Calculated properties

Sn_Ge (site 2 of 3) in Ge4LaRh2Y (space group C2/m) (1 in 16) was studied in PBEsol, where its substitution energy equals 0.47 eV.
Within r2SCAN, FeInSc2(110) (space group P4/mmm) (9.0 Å film) (remark: doubtful) is found to have a surface energy of 1.63 J/m².
Within r2SCAN, v_Sr^{×} (site 1 of 2) in RaS4Sr3 (space group Cmmm) (32-atom cell) is found to have a mean outward shift of the defect site's first shell of neighbours of 0.110 Å and a largest shift of a host atom of 0.128 Å.
Pb4STe3(100) (space group C2/m) (14.5 Å film) was studied in PBEsol, where its surface energy equals 0.47 J/m².
Hf4NiSn(101) (space group P4/mcc) (8.4 Å film) was studied in r2SCAN+rVV10, where its surface energy equals 1.93 J/m².
In the lab, MoTe2 (P63/mmc) shows an ionisation energy of 4.9 eV ((0001) face, photoemission). A sheet of MoTe2 (space group P63mc) (2 layers) was studied in rVV10, where its ionization energy equals 4.98 eV.
Ge2LaNiRu (space group I-4m2) was studied in PBEsol, where its volume equals 17.6 Å³ per atom.
Within HSE06, Hg substituting for Na in KNa2VO4 (space group I-42m) (1 in 8) is found to have a calculated widest gap near the Fermi level of 2.096 eV, a calculated gap between filled and empty levels of 1.120 eV, a net spin moment of the cell of 1 μB and a largest spin moment on one atom of 0.282 μB.
Within MACE-MPA-0 (machine-learned potential), a neutral Ga vacancy in MgAu8Ga2 (space group P-1) (33-atom cell, from the pure elements) is found to have a formation energy of 0.65 eV.
AgCuNi2Ti8 (space group I4/mmm) was studied in vdW-DF-cx, where its calculated band gap equals 0.00 eV.
Ga2In2STe3 (space group R3m) was studied in r2SCAN, where its bulk modulus equals 40 GPa.
In the lab, SeO3 (P-421c) shows a volume of 15.32 Å³/atom (diffraction). SeO3 (space group R-3c) was studied in PBEsol, where its volume equals 9.7 Å³ per atom.
Within SevenNet-l3i5 (machine-learned potential), v_Al^{×} (site 3 of 5) in Al7InN8 (space group Cm) (32-atom cell, from the pure elements) is found to have a formation energy of 8.95 eV.
Within r2SCAN, beta1-F6K2U(10-10) (22.7 Å film) is found to have a surface energy of 0.35 J/m².
Within LDA, Fe substituting for Hg in HgTe (space group F-43m) (1 in 16) (remark: doubtful: the moment doesn't fit the electron count, so bands are partly filled on this k-mesh) is found to have a net spin moment of the cell of 4.25 μB and a largest spin moment on one atom of 3.348 μB.
Ru5TaTi4 (space group P4/mmm) was studied in vdW-DF-cx (remark: doubtful: it includes the strain energy of another functional's geometry), where its formation energy equals -0.66 eV per atom.